DFT (PBE) gives M'-type yttrium orthotantalate a volume of 12.6 Å³/atom. Measurements on it find a volume of 12.21 Å³/atom (diffraction).

DFT (r2SCAN) predicts that La2Pd4As3P (space group Amm2, no. 38) has a mean distance from P to its 5 nearest neighbours of 2.419 Å.

PET-OMat-S (machine-learned potential) predicts that the neutral point defect Vac_W in WMoP2Cl2 (space group P3m1, no. 156) (24-atom cell, from the pure elements) (remark: doubtful: it includes the strain energy of another functional's geometry) has a defect formation energy of 1.29 eV.

PBE+D3(BJ) predicts that Cl substituting for Se (site 4 of 4) in NbWSe4 (space group P-3m1) (1 in 24) (remark: doubtful) has a density of states within about 0.4 eV of the Fermi level of 0.350 states/eV per atom.